Calculated properties

Within optPBE-vdW, the (100) face of Hg5Se3Te2 (Imm2) (8.9 Å thick film) (remark: doubtful: the cells may differ in a second way, such as a distortion that only some of them made, so their differences needn't come from the stated change) is found to have an ionization potential of 5.32 eV. YInO3 (Pnma) was studied in vdW-DF-cx, where its hole effective mass (harmonic mean over directions) equals 1.160 m_e. Ag4Cu5 (P-1) was studied in DFT (r2SCAN), where its unit-cell parameter a equals 4.618 Å, its b-axis lattice constant equals 4.726 Å, its lattice parameter c equals 6.146 Å, its mass density equals 9.766 g/cc, its average nearest-neighbor distance ⟨dNN⟩ equals 2.570 Å and its minimum distance between any two atoms equals 2.470 Å. Within EAM (force field), MoCo3Al2 (P4/mmm) (remark: doubtful: it relaxed to a cell whose proportions differ from the given one's by over 8%) is found to have an arithmetic mean of the Voigt and Reuss shear moduli of 35.45 GPa, a polycrystalline Young's modulus (Hill) of 96.40 GPa, a C11 of 181.3 GPa, a C12 of 69.79 GPa, a C13 of 109.5 GPa and a C33 of 112.2 GPa. The point defect Ca_Hf in Co2HfSi2 (I4/mmm) (substitution level 1/5) was studied in r2SCAN+rVV10+SOC, where its electronic density of states near the Fermi level (within about 0.4 eV) equals 0.460 states/eV per atom. AgSn5 (Cmmm) was studied in DFT (r2SCAN), where its unit-cell parameter a equals 5.045 Å, its b-axis lattice constant equals 14.46 Å, its lattice parameter c equals 4.216 Å, its mass density equals 7.577 g/cc, its average nearest-neighbor distance ⟨dNN⟩ equals 3.127 Å and its minimum distance between any two atoms equals 3.041 Å. Within hybrid DFT (HSE06), the point defect Au_Ge in MgGeO3 ilmenite (substitution level 1/14) (remark: doubtful) is found to have a calculated widest band gap in the vicinity of the Fermi level of 2.249 eV. In experiments on undoped MgGeO3 (Pbca), the optical gap is 5.68 eV (polycrystal, 295 K, diffuse reflectance). CaCoGa4 (Cmcm) was studied in DFT (PBEsol), where its heat of formation equals -0.40 eV/atom. The (001) face of FePt2Ni6 (C2/m) (14.4 Å thick film) was studied in hybrid DFT (HSE06), where its electronic density of states near the Fermi level (within about 0.2 eV) equals 0.215 states/eV per atom, its spin polarisation near the Fermi level equals 11.65 % and its maximum atom-resolved spin moment equals 3.418 μ_B. Mn2AlGaGe2 (Imma) was studied in DFT (LDA), where its magnetic moment equals 0.47 μB per atom. Within N12, Au5AgZn4 (P4/mmm) is found to have an electronic density of states near the Fermi level (within about 0.2 eV) of 0.251 states/eV per atom. Within vdW-DF, V3Ni2 (I4/mmm) is found to have an electronic density of states near the Fermi level (within about 0.2 eV) of 0.947 states/eV per atom. Within DFT (PBEsol), the point defect Zn_Fe in FeCo2Ga (Fm-3m) (substitution level 1/8) is found to have a unit-cell parameter a of 5.636 Å, an average nearest-neighbor distance at the 8-coordinate dopant site of 2.478 Å and an atomic volume change ΔΩ/Ω0 of -0.025 %. Within DSH, the point defect Ta_V in CsVN2 (Fd-3m) (substitution level 1/8) is found to have a calculated widest band gap in the vicinity of the Fermi level of 1.443 eV and a calculated HOMO-LUMO gap of 1.443 eV. Within DFT (PBEsol), the (100) face of Pt7ZnSi2 (I4/mmm) (3.9 Å thick film) is found to have an electronic density of states near the Fermi level (within about 0.2 eV) of 0.433 states/eV per atom. The (11-20) face of Mo2C (R-3m) (7.4 Å thick film) was studied in hybrid DFT (HSE06) (remark: doubtful: it includes the strain energy of another functional's geometry), where its surface energy σ equals 3.47 J m-2. The point defect V_N^{0} (4-fold site) in Li4Sr3Ge2N6 (C2/m) (cell size N_atoms = 45) was studied in r2SCAN+D3(BJ)-ATM, where its net μ_spin per cell equals 1 μ_B. Within HSE12s, Ta4PdIr11 (Amm2) (close pair) is found to have an electronic density of states near the Fermi level (within about 0.4 eV) of 0.281 states/eV per atom. Within hybrid DFT (HSE06), a neutral As vacancy in Sc2AsSe (P4/mmm) (32-atom cell, from the pure elements) (remark: doubtful: it includes the strain energy of another functional's geometry) is found to have a ΔEf of 3.76 eV. Ta5Nb3N8 (Amm2) was studied in HSE12s, where its calculated band-gap energy equals 0.00 eV. The point defect Hf_Al (site 1 of 2) in D022 NbAl3 (I4/mmm) (substitution level 1/27) was studied in hybrid DFT (HSE06), where its energy of substitution equals 1.09 eV. W2Te3Se3 (P-1) was studied in mBEEF (remark: doubtful: it includes the strain energy of another functional's geometry), where its heat of formation equals 0.00 eV/atom. The point defect V_Al^{0} (site 2 of 2) in TiTaRu4Al2 (P4/mmm) (cell size N_atoms = 32) was studied in DFT (r2SCAN), where its average outward displacement of the defect's nearest neighbors equals 0.016 Å and its largest displacement of a host atom equals 0.035 Å. Within DFT (PBEsol), KAuC2 (P4/mmm) is found to have a unit-cell parameter a of 4.230 Å, a lattice parameter c of 5.178 Å, a mass density of 4.661 g/cc, an average nearest-neighbor distance ⟨dNN⟩ of 1.879 Å and an average distance from K to its 8 nearest neighbors of 3.056 Å.